Simulation summary

* 2H-SiC, under biaxial strain of -1% in the (10-10) plane: PBEsol average volume per atom 10 Å³/atom; vs measured: unstrained SiC (P63mc): volume = 10.34 Å³/atom (diffraction)
* NaInO2 (space group R-3m), under uniaxial strain of -2.25% in the [0001] direction: PBEsol isotropic aggregate VS 3.295 km s⁻¹, θD from elastic constants 473.1 K
* marcasite FeS2 (space group Pnnm), pressure: 10 GPa: PBEsol longest Fe bond length in the first coordination shell 2.177 Å, volume change -4.982 %
* rock-salt SrS, under uniaxial strain of +0.5% in the [001] direction: HSE06@PBE computed direct band gap 3.989 eV; vs measured: unstrained SrS (NaCl structure, Fm-3m): smallest direct gap = 4.83 eV (2 K, at X)
* delafossite CuRhO2: PBEsol minimum optical phonon frequency ω_min at the Γ point (imaginary modes negative) 135.9 cm⁻¹
* Ca3NSb (space group Pm-3m), under biaxial strain of -3% in the (111) plane: PBE+D4 average volume per atom 22 Å³/atom; vs measured: unstrained Ca3NSb (Pm-3m): volume = 22.87 Å³/atom (diffraction)
* alpha-Ca: PBEsol average volume per atom 41 Å³/atom; vs measured: volume = 43.34 Å³/atom (diffraction)
* rock-salt PbSe (space group Fm-3m), pressure: 2 GPa: PBE νH 0.274, polycrystalline longitudinal elastic wave velocity vl 3.398 km s⁻¹, isotropic aggregate VS 1.896 km s⁻¹, θD from elastic constants 205.0 K; vs measured: PbSe (Fm-3m) at ambient pressure: Poisson's ratio = 0.27 (polycrystal), longitudinal speed of sound = 3200 m/s (300 K, ultrasonic pulse-echo), transverse speed of sound = 1750 m/s (300 K, ultrasonic pulse-echo), Debye temperature = 138 K (200 K, calorimetric)
* Na3As-type Na3Sb, under biaxial strain of -2% in the (0001) plane: PBEsol average volume per atom 28 Å³/atom; vs measured: unstrained Na3Sb (P63/mmc): volume = 29.48 Å³/atom (diffraction)
* antifluorite Li2Te (space group Fm-3m): PBEsol minimum optical phonon frequency ω_min at the Γ point (imaginary modes negative) 260.8 cm⁻¹, lattice thermal conductivity (κxx + κyy + κzz)/3 at 300 K 8.532 W m⁻¹ K⁻¹, isotopically pure lattice thermal conductivity κ_pure at 300 K, averaged over x, y and z 9.248 W m⁻¹ K⁻¹
* Li4I3Br (space group Pm-3m): PBEsol isotropic aggregate VS 1.932 km s⁻¹, θD from elastic constants 219.7 K
* zinc-blende BeS (space group F-43m), under uniaxial strain of +1.6% in the [111] direction: PBEsol hole effective mass (harmonic mean over directions) 0.459 m_0, energy difference ΔE with respect to the unstrained lattice 1.957 meV/atom, uniaxial normal stress (compression negative) 2.996 GPa
* Ta2VN3 (space group P-6m2): PBEsol calculated density 12.63 g/cm^3, mean nearest-neighbor separation 2.151 Å, unit-cell edge length a 2.873 Å, length of lattice vector c 8.368 Å, ⟨d⟩ from the V site to its 6 NNs 2.105 Å
* omeiite (OsAs2) (space group Pnnm): PBEsol calculated density 11.16 g/cm^3, mean nearest-neighbor separation 2.442 Å, unit-cell edge length a 5.428 Å, b-axis lattice constant 6.194 Å, length of lattice vector c 3.010 Å, ⟨d⟩ from the Os site to its 6 NNs 2.469 Å; vs measured: density = 11.21 g/cm³ (omeiite), a = 5.406, b = 6.175, c = 2.994 Å (298 K, diffraction, on the paper's own axes)
* InGaN2 (space group R3m), +1% uniaxial strain along [0001], other dimensions held: PBEsol mean nearest-neighbor separation 2.000 Å, shortest bond length from N to its first coordination sphere 1.932 Å, longest N bond length in the first coordination shell 2.175 Å
* InAlPAs (space group P3m1), +1.5% biaxial strain in the (0001) plane: PBEsol K0 63 GPa
* L12 ScAl3, under biaxial strain of +2.4% in the (111) plane: PBEsol density of electronic states g(E) within roughly 0.2 eV on either side of the Fermi level 0.350 states/eV per atom, mean Fermi velocity ⟨vF⟩ 6.658 10⁵ m/s, unscreened plasma energy averaged over polarisation directions 5.657 eV, intraband plasma frequency ωp (E ∥ ab) 5.648 eV, unscreened plasma frequency along c 5.675 eV, direction-averaged resistivity scaling figure of merit (ρ0λ) 12.94 10⁻¹⁶ Ω m²
* cubic BP, under uniaxial strain of +0.75% in the [111] direction: WC energy difference ΔE with respect to the unstrained lattice 0.813 meV/atom, uniaxial normal stress (compression negative) 2.934 GPa
* Li (space group Fm-3m), under biaxial strain of +3.6% in the (110) plane: SevenNet-l3i5 (machine-learned potential) average volume per atom 21 Å³/atom; vs measured: unstrained Li (Fm-3m): volume = 21.35 Å³/atom (diffraction)
* GaAlN2 (space group R-3m): PBEsol modulus of rigidity (Hill average) 178.3 GPa, aggregate Young's modulus Y (VRH) 431.6 GPa, single-crystal elastic constant C11 543.4 GPa, single-crystal elastic constant C12 123.1 GPa, single-crystal elastic constant C13 78.31 GPa
* hcp Sc (space group P63/mmc): optB88-vdW average volume per atom 24 Å³/atom; vs measured: volume = 25.00 Å³/atom (diffraction)
* NbAl (space group I41/amd): PBEsol enthalpy of formation -0.2 eV/atom
* alpha-Sn (space group Fd-3m), +0.5% biaxial strain in the (001) plane: PET-OMAD-S (machine-learned potential) energy difference ΔE with respect to the unstrained lattice 0.292 meV/atom, mean biaxial stress (tension positive) 0.277 GPa
* cubic GaAs, under biaxial strain of -4.5% in the (111) plane: r²SCANh computed electronic band gap 1.5 eV; vs measured: unstrained GaAs (cubic, F-43m): band gap = 1.4 eV (298 K)